DFT results

In2O3 in P-3m1 by r²SCAN -> atomic volume 12.3 Å³/atom; vs measured: In2O3 (R-3c): volume = 12.61 Å³/atom (diffraction)
YLu$_2$AlN$_4$ in R3m by r²SCAN+SOC (remark: doubtful: it includes the strain energy of another functional's geometry) -> enthalpy of formation -1.74 eV atom⁻¹
Ba$_3$Sn$_2$TiO$_9$ in P4/mmm, (100) biaxial strain, ε = +1.6% by GGA-PBEsol -> calculated E$_g$^dir 1.513 eV
SiC in R-3m by GFN1-xTB (tight binding) -> lowest zone-centre optic mode frequency (negative when imaginary) 202.4 1/cm
Fe$_7$Ge$_4$ in P-6m2 by GGA-PBE -> average DOS within approximately ±0.4 eV of the Fermi level 0.834 states/eV per atom, spin polarization P close to the Fermi level -32.42 %, largest atomic spin magnetic moment 2.365 Bohr magnetons
H$_4$FeO$_2$Cl$_2$ in C2/m by revTPSS -> net magnetization 0.44 μB per atom; vs measured: saturation moment per atom = 0.4722 μB (in a saturating field, 4 K, static-field magnetization)
LaBi$_2$FeO$_6$ in R3 by GGA-PBEsol (remark: doubtful) -> hole conductivity effective mass (directional harmonic mean) 2.035 mₑ
ordered Ga$_{0.25}$Al$_{0.75}$N in P3m1, (0001) biaxial strain, ε = +1.5% by GW (G₀W₀@PBE) -> calculated E$_g$^dir 4.700 eV; vs measured: Ga0.25Al0.75N (alloy, wurtzite, P63mc): band gap = 5.25 eV (film, 300 K, deep-UV photoluminescence)
ordered Cd$_{0.1}$Zn$_{0.9}$ in Amm2, (001) biaxial strain, ε = -1.5% by r²SCAN (remark: doubtful: the k-mesh, or the interpolation on it, may be too coarse) -> average DOS within approximately ±0.2 eV of the Fermi level 0.203 states/eV per atom
In4P3Cl3 in Cm by DFT-LDA -> average DOS within approximately ±0.2 eV of the Fermi level 0.153 states/eV per atom
InGaAlSb$_3$ in P3m1 by PET-OMAD-S (machine-learned potential) -> lowest zone-centre optic mode frequency (negative when imaginary) 24.33 1/cm
ScInTe$_3$ in P3m1 by r²SCAN+D3(BJ) -> hole conductivity effective mass (directional harmonic mean) 0.655 mₑ
RuNi$_2$Co$_3$ in P3m1 by GGA-PBE -> average DOS within approximately ±0.2 eV of the Fermi level 1.161 states/eV per atom, spin polarization P close to the Fermi level -43.90 %, largest atomic spin magnetic moment 1.710 Bohr magnetons
NiPt in P-6m2 by PET-OMat-S (machine-learned potential) -> enthalpy of formation -0.02 eV atom⁻¹; vs measured: NiPt (P4/mmm): formation enthalpy = -19 kJ/mol (298 K, calorimetry)
Cs$_2$LiSbBr$_6$ in P4/mmm by SevenNet-0 (machine-learned potential) -> second-order elastic constant C$_{44}$ 5.95 GPa, Poisson's ratio (Hill) 0.309, speed of sound (longitudinal, polycrystalline) 2.669 km/s, v$_t$ (polycrystal) 1.404 km/s, Debye characteristic temperature from elastic data 139.7 K
Mg2CdZnO4 in P4mm by GGA-PBE -> cell parameter a 3.129 angstrom, c 9.013 angstrom, calculated density 5.463 g/cm^3, mean nearest-neighbour (NN) spacing 2.106 angstrom
ordered W$_{0.25}$Mo$_{0.75}$S$_2$, two-dimensional (2D) nanosheet by GFN1-xTB (tight binding) -> m$_e$* 0.52 mₑ
NbWCN in P3m1 by GGA-PBE -> atomic volume 10.8 Å³/atom
SnSiGe$_2$O$_8$ in P2/m, under +1.12% shear between [001] and [010] by HSE06@PBE -> calculated E$_{gap}$ 3.21 eV
B$_4$As$_3$Sb in Cm, (001) biaxial strain, ε = -1% by AM05 -> calculated E$_{gap}$ 0.89 eV
Mg$_3$Cu$_2$O$_5$ in R-3m by GGA-PBEsol -> calculated density 4.978 g/cm^3, mean nearest-neighbour (NN) spacing 2.096 angstrom, cell parameter a 2.992 angstrom, c 36.14 angstrom, mean distance d$_{avg}$ of the 6 nearest atoms from the Cu site 2.122 angstrom
CsRbCd$_2$F$_6$ in Fm-3m, uniaxial [111] strain of +2% by PW91 (remark: doubtful) -> hole conductivity effective mass (directional harmonic mean) 1.026 mₑ
Ti$_3$Fe$_5$P$_4$ in Pm by GGA-PBE -> net magnetization 0.00 μB per atom
HfW$_2$TiO$_8$ in Pmmm, (010) biaxial strain, ε = -0.8% by r²SCAN -> average DOS within approximately ±0.4 eV of the Fermi level 0.562 states/eV per atom, energy difference ΔE with respect to the unstrained lattice 2.786 meV/atom, half-trace of the in-plane stress tensor (compression negative) -4.839 GPa